{"formula": "AlBP2", "sg": "R3m", "xc": "GGA-PBEsol", "volume [Å³/atom]": 15.8}
{"formula": "hexagonal NbB2", "case": "biaxially strained by +1% in the (11-20) plane", "xc": "GGA-PBE", "volume [Å³/atom]": 9.5}
{"formula": "B2 MgLa", "xc": "GGA-PBEsol", "volume [Å³/atom]": 29.9, "lab value": "volume 31.29 Å³/atom (diffraction)"}
{"formula": "As1 B1 In2 Sb2", "sg": "I-4m2, #119", "xc": "LDA", "volume [Å³/atom]": 25.8}
{"formula": "B2 MgTl", "sg": "Pm-3m", "xc": "r²SCAN", "volume [Å³/atom]": 24.0, "lab value": "volume 23.88 Å³/atom (diffraction)"}
{"formula": "alpha-Zr", "case": "pressure: 3 GPa", "xc": "EAM (force field)", "volume [Å³/atom]": 22.7, "lab value": "Zr (P63/mmc) at ambient pressure: volume 23.28 Å³/atom (diffraction)"}
{"formula": "ZrHfN2", "sg": "P-6m2", "xc": "GGA-PBE", "volume [Å³/atom]": 11.9}
{"formula": "wurtzite MgSe", "sg": "P63mc, #186", "case": "biaxially strained by +1% in the (0001) plane", "xc": "PET-OMat-S+D3(BJ) (machine-learned potential)", "volume [Å³/atom]": 26.1}